compound, space group, system, functional, remark, result, measured
Cu2HgPbS4, I-42m, -1% biaxial strain in the (001) plane, r²SCAN+rVV10, -, density of states within about 0.2 eV of the Fermi energy 0.235 states/eV per atom; strain energy per atom 0.777 meV atom⁻¹; mean in-plane stress (negative in compression) -0.580 GPa, -
TiCu2BaS3Se, P1, -, DFT-r2SCAN, -, volumetric mass density 4.306 g cm⁻³; average distance from each atom to its closest neighbor 2.418 Å; lattice constant a 6.175 Å; b lattice parameter 6.262 Å; unit cell dimension c 6.301 Å; mean Ti-site bond distance (CN = 4) 2.314 Å, -
Sn2Pb2STe2Se, Pm, -, rVV10, -, "computed direct gap E_g,dir 0.640 eV", -
MnTiTe4, P-3m1, -, PBEsol+SOC, -, density of states within about 0.2 eV of the Fermi energy 0.666 states/eV per atom; largest local spin magnetic moment μ_spin 3.023 Bohr magnetons; maximum magnitude of the site-projected orbital moment 0.077 Bohr magnetons, -
Ba3SrHf2S8, C2, -, MVS, -, computed E_gap 3.56 eV, -
thortveitite-type yttrium disilicate, -, -2% biaxial strain in the (001) plane, DFT-r2SCAN, -, low-frequency dielectric constant 8.5, -
Mg2CdSSe2, Imm2, -, DFT-PBEsol, -, cell volume per atom 25.5 Å³/atom, -
AlZn2CuS4, I-42m, -, DFT-PBEsol, -, "frequency of the lowest Γ-point optical mode (negative values denote imaginary frequencies) 85.65 cm^-1; average high-frequency dielectric constant 6.517; κ_l,avg (300 K) 15.26 W/mK; phonon thermal conductivity perpendicular to the c-axis at 300 K 15.17 W/mK; lattice thermal conductivity in the c direction at 300 K 15.43 W/mK; isotropic average of the lattice thermal conductivity tensor at 300 K in the absence of isotopic disorder 15.57 W/mK", -
ZrHfB4, Pmmm, -, optB88-vdW, -, density of states within about 0.2 eV of the Fermi energy 0.095 states/eV per atom, -
Pb2Cs2I2Cl3Br, Amm2, +3.6% shear strain between [100] and [001], r²SCAN+rVV10, -, computed E_gap 2.09 eV, -
CoMoP, P-62m, -, SOGGA, -, density of states within about 0.2 eV of the Fermi energy 0.717 states/eV per atom, -
MgBeGe2As4, I-4, -, PET-OMAD-S (machine-learned potential), -, formation enthalpy -0.16 eV per atom, -
CoNi2, I4/mmm, +0.5% biaxial strain in the (001) plane, PBEsol+DMFT, -, maximum dynamically screened moment of a d shell in the paramagnetic state 1.115 Bohr magnetons; largest instantaneous d-shell magnetic moment 1.700 Bohr magnetons; quasiparticle mass renormalisation 2.503, -
Sn2SrCa2O7, I4/mmm, -, r²SCAN+D3(BJ), -, hole effective mass (harmonic mean over directions) 1.221 mₑ, -
Ti2YN3, I4/mmm, on the lattice of YZr2N3, DFT-r2SCAN, -, average distance from each atom to its closest neighbor 2.117 Å; mean Ti-site bond distance (CN = 6) 2.311 Å, -
Sn2TaSe4Te2, C2/m, -, rVV10, -, computed E_gap 0.00 eV, -
Lu3LaO6, Pmn21, -, DFT-HSE06, -, "computed direct gap E_g,dir 3.974 eV", -
ScYNaKTe4, P2/m, -, PBEsol+D3(BJ)-ATM, -, hole effective mass (harmonic mean over directions) 0.273 mₑ; Hill-averaged shear modulus G_H 21.51 GPa; E_VRH 53.94 GPa; highest zone-center phonon frequency of the computed cell 224.5 cm^-1; ΔH_mix relative to K2YScTe4 (P2/m) and Na2YScTe4 (P2/m) 23.97 meV atom⁻¹; Poisson's ratio ν_H in the Hill approximation 0.254, -
CuAgP, F-43m, -, r²SCAN+SOC, -, cell volume per atom 16.1 Å³/atom, -
AlB3N4, P-43m, -1.5% uniaxial strain along [111], DFT-PBEsol, without LO-TO splitting, top zone-centre optical mode 1032 cm^-1, -
SnCd2Cs2Te4, C2/m, -, DFT (LDA), -, cell volume per atom 35.8 Å³/atom, -
strontium bromide, Fm-3m, on the lattice of BaBr2, revPBE0, without LO-TO splitting, top zone-centre optical mode 85 cm^-1, -
ScMn2Si2, I4/mmm, on the lattice of DyMn2Si2, DFT-PBEsol, -, frequency of the lowest Γ-point optical mode (negative values denote imaginary frequencies) 160.8 cm^-1, -
IrPTe, Pca21, -, DFT-r2SCAN, without LO-TO splitting, top zone-centre optical mode 397 cm^-1, -
GaAlInScN4, Cm, -, DFT-HSE06, -, highest zone-center phonon frequency of the computed cell 695.0 cm^-1, -
2H-germanium, -, +2% uniaxial strain along [1-100], MACE-MPA-0 (machine-learned potential), -, cell volume per atom 23.8 Å³/atom, "unstrained Ge (Fd-3m): volume = 22.64 Å³/atom (298 K, diffraction)"
Zn2HgMgSe4, R3m, -, DFT-HSE06, -, "computed direct gap E_g,dir 1.319 eV", -
Pd2NiNb3Ti6, Cmmm, +3.38% shear strain between [100] and [001], DFT-PBEsol, -, density of states within about 0.4 eV of the Fermi energy 1.016 states/eV per atom; strain energy per atom 3.526 meV atom⁻¹; shearing stress (τ) 2.178 GPa, -
CsRbLi2TiSe4, P2, -, PET-OMAD-S+D3(BJ) (machine-learned potential), without LO-TO splitting, top zone-centre optical mode 459 cm^-1, -
IrLa6O12, R-3, "+2.4% uniaxial strain along [0001], other dimensions held", r²SCANh, -, computed E_gap 2.04 eV, -
SnMgTeO6, P312, -, SCAN+rVV10, -, CBM effective mass 0.33 mₑ, -
AgCuZnSiSe4, I-4, +0.5% biaxial strain in the (100) plane, PET-MAD-S 1.6 (machine-learned potential), -, frequency of the lowest Γ-point optical mode (negative values denote imaginary frequencies) 46.89 cm^-1, -